Task: estimate the SevenNet-0 (machine-learned potential) result for orthorhombic ordered Ta0.5Nb0.5P (Imm2).
Answer: Hill-averaged shear modulus G_H 70.83 GPa, Hill-averaged Young's modulus 189.3 GPa, Poisson's ratio (Voigt–Reuss–Hill average) 0.337, longitudinal wave speed c_L in a polycrystal 5.758 km/s, transverse wave speed c_T in a polycrystalline solid 2.858 km/s and θ_D^el 378.4 K

Q: What does PET-OMat-S (machine-learned potential) give for gray selenium?
A: The Hill-averaged shear modulus G_H is 6.24 GPa, the Hill-averaged Young's modulus is 14.90 GPa, the elastic stiffness c11 is 7.94 GPa, the elastic stiffness c12 is 1.90 GPa, the elastic stiffness c13 is 5.63 GPa and the elastic stiffness c33 is 59.65 GPa.
Measurements on Se (P3221) find a shear modulus of 9.2 GPa (hexagonal, 300 K, Voigt-Reuss-Hill average of measured single-crystal constants), a Young's modulus of 23.4 GPa (hexagonal, isotropic average of single-crystal elastic constants, ultrasonics), a C11 of 18.7 GPa (hexagonal, single crystal, 300 K), a C12 of 7.3 GPa (trigonal, single crystal, 298 K), a C13 of 26.2 GPa (hexagonal, single crystal, 300 K) and a C33 of 74.1 GPa (hexagonal, single crystal, 300 K).

Q: What does GGA-PBE give for wurtzite ZnSe (P63mc)?
A: The Hill-averaged shear modulus G_H is 26.86 GPa, the Hill-averaged Young's modulus is 69.59 GPa, the elastic stiffness c11 is 94.80 GPa, the elastic stiffness c12 is 42.21 GPa and the elastic stiffness c13 is 31.28 GPa.
Measurements on ZnSe (F-43m) find a shear modulus of 29 GPa (polycrystal, 298 K) and a Young's modulus of 70.3 GPa (polycrystal, CVD material).

Task: estimate the PET-OMat-S (machine-learned potential) result for In4Ga2SbAs5 (C2).
Answer: Hill-averaged shear modulus G_H 26.71 GPa and Hill-averaged Young's modulus 67.76 GPa

Q: What does PET-MAD-S 1.6 (machine-learned potential) give for orthorhombic ordered CsCl0.25Br0.75 (Cmmm)?
A: The Hill-averaged shear modulus G_H is 9.84 GPa and the Hill-averaged Young's modulus is 24.02 GPa.

Q: What does MACE-MPA-0 (machine-learned potential) give for orthorhombic C2CoLu2Pt (Pmmm)?
A: The Hill-averaged shear modulus G_H is 69.50 GPa and the Hill-averaged Young's modulus is 180.3 GPa.

Task: estimate the MACE-MPA-0 (machine-learned potential) result for cubic ordered AlSb0.75As0.25 (P-43m).
Answer: Hill-averaged shear modulus G_H 26.70 GPa, Hill-averaged Young's modulus 69.05 GPa, elastic stiffness c11 79.99 GPa, elastic stiffness c12 43.47 GPa and elastic stiffness c44 34.43 GPa

Q: What does SevenNet-0 (machine-learned potential) give for monoclinic Al2Ga2O8Si (C2/m)?
A: The Hill-averaged shear modulus G_H is 90.32 GPa, the Hill-averaged Young's modulus is 230.4 GPa, the Poisson's ratio (Voigt–Reuss–Hill average) is 0.276, the longitudinal wave speed c_L in a polycrystal is 8.168 km/s, the transverse wave speed c_T in a polycrystalline solid is 4.546 km/s and the θ_D^el is 694.6 K.

Task: estimate the SevenNet-0 (machine-learned potential) result for monoclinic Ge2PdSi2Ti3 (Pm) (remark: doubtful: it relaxed to a cell whose proportions differ from the given one's by over 8%).
Answer: Hill-averaged shear modulus G_H 39.05 GPa and Hill-averaged Young's modulus 106.2 GPa

Task: estimate the PET-OMAD-S (machine-learned potential) result for Pb4SnSe5 (I4/mmm).
Answer: Hill-averaged shear modulus G_H 21.72 GPa, Hill-averaged Young's modulus 56.66 GPa, elastic stiffness c11 77.25 GPa, elastic stiffness c12 57.24 GPa, elastic stiffness c13 10.02 GPa and elastic stiffness c33 124.9 GPa

Task: estimate the SevenNet-l3i5 (machine-learned potential) result for Cs4AlNbBr12 (R-3m).
Answer: Hill-averaged shear modulus G_H 3.02 GPa, Hill-averaged Young's modulus 7.93 GPa, elastic stiffness c11 13.13 GPa, elastic stiffness c12 5.31 GPa, elastic stiffness c13 4.20 GPa and elastic stiffness c33 10.49 GPa

Task: estimate the GGA-PBEsol result for trigonal tellurium (remark: doubtful).
Answer: Hill-averaged shear modulus G_H 24.18 GPa, Hill-averaged Young's modulus 59.68 GPa, elastic stiffness c11 55.22 GPa, elastic stiffness c12 13.22 GPa, elastic stiffness c13 34.33 GPa and elastic stiffness c33 90.46 GPa
When it is measured, the shear modulus is 16 GPa (trigonal), the Young's modulus is 41 GPa, the C11 is 32.57 GPa (single crystal), the C12 is 8.45 GPa (single crystal), the C13 is 25.7 GPa (single crystal) and the C33 is 72.2 GPa (trigonal, single crystal).

Q: What does PW91 give for wurtzite BP (P63mc)?
A: The Hill-averaged shear modulus G_H is 156.4 GPa, the Hill-averaged Young's modulus is 352.8 GPa, the elastic stiffness c11 is 389.6 GPa, the elastic stiffness c12 is 57.54 GPa and the elastic stiffness c13 is 23.22 GPa.
Experiment gives BP (F-43m) a shear modulus of 136 GPa and a Young's modulus of 324 GPa.

Task: estimate the PBE+D4 result for wurtzite GaAs (P63mc).
Answer: Hill-averaged shear modulus G_H 42.19 GPa, Hill-averaged Young's modulus 105.3 GPa, elastic stiffness c11 132.1 GPa, elastic stiffness c12 45.82 GPa and elastic stiffness c13 28.61 GPa
In the lab, GaAs (F-43m) shows a shear modulus of 46.6 GPa and a Young's modulus of 116 GPa.

Task: estimate the optB88-vdW result for orthorhombic silicon diselenide (Ibam) (cell parameters taken from SiS2).
Answer: Hill-averaged shear modulus G_H 12.58 GPa and Hill-averaged Young's modulus 34.11 GPa

Task: estimate the PET-OMat-S+D3(BJ) (machine-learned potential) result for orthorhombic ruthenium diselenide (Pnnm).
Answer: Hill-averaged shear modulus G_H 80.71 GPa and Hill-averaged Young's modulus 203.9 GPa

Task: estimate the MACE-MPA-0 (machine-learned potential) result for monoclinic LuO7Si2Y (C2).
Answer: Hill-averaged shear modulus G_H 63.67 GPa and Hill-averaged Young's modulus 166.1 GPa

Task: estimate the PET-OMat-S (machine-learned potential) result for monoclinic HfMoO8Ti2 (P2).
Answer: Hill-averaged shear modulus G_H 46.76 GPa, Hill-averaged Young's modulus 128.8 GPa, Poisson's ratio (Voigt–Reuss–Hill average) 0.378, longitudinal wave speed c_L in a polycrystal 6.635 km/s, transverse wave speed c_T in a polycrystalline solid 2.942 km/s and θ_D^el 423.0 K

Task: estimate the SevenNet-0 (machine-learned potential) result for monoclinic AsCd2O7V (C2/m) (C2/m-ordered, unlike-pair fraction 100%).
Answer: Hill-averaged shear modulus G_H 24.27 GPa, Hill-averaged Young's modulus 66.45 GPa, largest normal-mode wavenumber at the simulation cell's Brillouin-zone center 882.1 cm-1, energy difference ΔE with respect to the Cm ordered configuration -0.013 meV atom⁻¹, Poisson's ratio (Voigt–Reuss–Hill average) 0.369 and longitudinal wave speed c_L in a polycrystal 4.963 km/s

Task: estimate the GFN1-xTB (tight binding) result for rhombohedral ordered AlP0.6As0.4 (R3m).
Answer: Hill-averaged shear modulus G_H 33.64 GPa, Hill-averaged Young's modulus 86.75 GPa, elastic stiffness c11 121.6 GPa, elastic stiffness c12 45.96 GPa, elastic stiffness c13 37.85 GPa and elastic stiffness c33 130.6 GPa

Q: What does vdW-DF-cx give for tetragonal O2PbSTi (P4/mmm)?
A: The Hill-averaged shear modulus G_H is 69.50 GPa, the Hill-averaged Young's modulus is 177.2 GPa, the elastic stiffness c11 is 284.8 GPa, the elastic stiffness c12 is 155.6 GPa and the elastic stiffness c13 is 40.01 GPa.

Q: What does GFN1-xTB (tight binding) give for monoclinic Ga5InP6 (Cm)?
A: The Hill-averaged shear modulus G_H is 37.13 GPa, the Hill-averaged Young's modulus is 94.88 GPa, the Poisson's ratio (Voigt–Reuss–Hill average) is 0.278, the theoretical Vickers hardness (H_v, empirical model) is 5.607 GPa, the longitudinal wave speed c_L in a polycrystal is 5.547 km/s and the transverse wave speed c_T in a polycrystalline solid is 3.078 km/s.

Task: estimate the MACE-MPA-0 (machine-learned potential) result for rhombohedral CoGe2Si2Ta (R3m).
Answer: Hill-averaged shear modulus G_H 55.70 GPa, Hill-averaged Young's modulus 147.8 GPa, elastic stiffness c11 181.2 GPa, elastic stiffness c12 113.0 GPa, elastic stiffness c13 111.0 GPa and elastic stiffness c33 269.9 GPa

Q: What does GGA-PBEsol give for tetragonal lithium gallate (P4_12_12)?
A: The Hill-averaged shear modulus G_H is 39.63 GPa, the Hill-averaged Young's modulus is 103.4 GPa, the elastic stiffness c11 is 119.5 GPa, the elastic stiffness c12 is 67.78 GPa and the elastic stiffness c13 is 68.21 GPa.

Q: What does PET-OMat-S (machine-learned potential) give for cubic strontium titanate (Pm-3m)?
A: The Hill-averaged shear modulus G_H is 107.5 GPa, the Hill-averaged Young's modulus is 266.0 GPa, the elastic stiffness c11 is 311.6 GPa, the elastic stiffness c12 is 97.50 GPa, the elastic stiffness c44 is 107.8 GPa and the Poisson's ratio (Voigt–Reuss–Hill average) is 0.237.
When it is measured, the shear modulus is 115 GPa, the Young's modulus is 285 GPa, the C11 is 318 GPa (cubic, single crystal, 298 K), the C12 is 102.5 GPa (single crystal, 293 K, ultrasonic), the C44 is 121.5 GPa (cubic, single crystal, 298 K, adiabatic) and the Poisson's ratio is 0.237.

Task: estimate the PET-OMAD-S (machine-learned potential) result for cubic Ag7Li (Fm-3m) (cell parameters taken from LiPd7).
Answer: Hill-averaged shear modulus G_H 62.33 GPa, Hill-averaged Young's modulus 169.3 GPa, elastic stiffness c11 244.1 GPa, elastic stiffness c12 176.2 GPa, elastic stiffness c44 93.55 GPa and Poisson's ratio (Voigt–Reuss–Hill average) 0.358

Task: estimate the PET-OMAD-S (machine-learned potential) result for cubic titanium nitride (Fm-3m) (cell parameters taken from ZrN).
Answer: Hill-averaged shear modulus G_H 83.25 GPa, Hill-averaged Young's modulus 197.3 GPa, elastic stiffness c11 166.1 GPa, elastic stiffness c12 73.52 GPa, elastic stiffness c44 123.2 GPa and Poisson's ratio (Voigt–Reuss–Hill average) 0.185
As measured, unstrained TiN (NaCl type, Fm-3m) has a Young's modulus of 390 GPa. As measured, unstrained TiN (cubic, Fm-3m) has a shear modulus of 192 GPa and a Poisson's ratio of 0.19.

Q: What does WC give for tetragonal strontium disulfide (I4/mcm)?
A: The Hill-averaged shear modulus G_H is 31.20 GPa, the Hill-averaged Young's modulus is 78.89 GPa, the elastic stiffness c11 is 88.47 GPa, the elastic stiffness c12 is 58.52 GPa and the elastic stiffness c13 is 28.40 GPa.

Task: estimate the MACE-MPA-0 (machine-learned potential) result for orthorhombic Ag5CuGe2 (Pmm2).
Answer: Hill-averaged shear modulus G_H 15.30 GPa, Hill-averaged Young's modulus 43.11 GPa, Poisson's ratio (Voigt–Reuss–Hill average) 0.408, longitudinal wave speed c_L in a polycrystal 3.304 km/s, transverse wave speed c_T in a polycrystalline solid 1.300 km/s and θ_D^el 170.1 K

Task: estimate the MACE-MPA-0 (machine-learned potential) result for tetragonal Al2CoRu (I4_1/amd).
Answer: Hill-averaged shear modulus G_H 116.6 GPa, Hill-averaged Young's modulus 289.4 GPa, largest normal-mode wavenumber at the simulation cell's Brillouin-zone center 382.1 cm-1, E − E(P4/mmm order, 33% unlike pairs) -4.199 meV atom⁻¹, Poisson's ratio (Voigt–Reuss–Hill average) 0.241 and longitudinal wave speed c_L in a polycrystal 6.990 km/s

Task: estimate the PET-MAD-S 1.6+D3(BJ) (machine-learned potential) result for wurtzite AlN (P63mc).
Answer: Hill-averaged shear modulus G_H 127.2 GPa, Hill-averaged Young's modulus 314.5 GPa, elastic stiffness c11 385.4 GPa, elastic stiffness c12 123.7 GPa, elastic stiffness c13 102.0 GPa and elastic stiffness c33 363.8 GPa
Experiment gives it a shear modulus of 131 GPa (ceramic, average over several tests, plate impact tests), a Young's modulus of 350 GPa (hexagonal, ceramic, approximate), a C11 of 410 GPa, a C12 of 148.5 GPa (single crystal, ultrasonic pulse-echo), a C13 of 98.9 GPa (single crystal, 300 K) and a C33 of 389 GPa (wurtzite, 298 K).

Q: What does MACE-MPA-0 (machine-learned potential) give for orthorhombic B2Ge2Mg (Pnnm)?
A: The Hill-averaged shear modulus G_H is 41.14 GPa, the Hill-averaged Young's modulus is 106.8 GPa, the Poisson's ratio (Voigt–Reuss–Hill average) is 0.298, the longitudinal wave speed c_L in a polycrystal is 5.781 km/s, the transverse wave speed c_T in a polycrystalline solid is 3.100 km/s and the θ_D^el is 419.5 K.